Computed values

At the the RPA on the volume (on r2SCAN's orbitals) level, AgBiTe2 (R-3m) shows a RPA atomic volume of 29.02 A^3/atom. As measured, AgBiTe2 (P-3m1) has a volume of 29.89 Å³/atom (diffraction).
At the DFT (r2SCAN) level, Sr2BiIrO6 (R-3) shows a bulk modulus B0 of 133 GPa.